Simulation summary

HSE06 predicts that zincblende gallium(III) antimonide (+2.4% biaxial strain in the (111) plane, other dimensions held) has a computed energy gap of 0.30 eV. As measured, unstrained GaSb (F-43m) has a band gap of 0.8 eV (80 K, optical absorption edge).

LDA gives Al5GaP6 in P-4m2, no. 115 (at 3 GPa) a computed energy gap of 1.37 eV.

HSE06 gives ordered Hg0.2Zn0.8S0.2Se0.8 in R3m, no. 160 a computed energy gap of 1.19 eV.

r²SCAN predicts that Ga4Te5Se in P1 has a computed energy gap of 1.15 eV.

HSE12 predicts that Ti2AgAl3 in Cmmm (+1.5% biaxial strain in the (010) plane) has a computed energy gap of 0.00 eV.

HSE06 predicts that GaCuCaSr in Amm2, no. 38 (on the lattice of SrCaPdGa) has a computed energy gap of 0.00 eV.

MS1 gives Zr2LaBaO5 in P4/mmm, no. 123 a computed energy gap of 0.00 eV.

HSE06 predicts that V6IrNi in Pm-3 has a computed energy gap of 0.00 eV.

HISS gives ZnHfO3 in R3c a computed energy gap of 6.37 eV.

HSE06 gives Ir7Ti in Fm-3m, no. 225 (+1% biaxial strain in the (001) plane) a computed energy gap of 0.00 eV.

r²SCAN gives TaPd2 in I4/mmm a computed energy gap of 0.00 eV.

LDA gives NaK2PO4 in I-4, no. 82 a computed energy gap of 4.33 eV.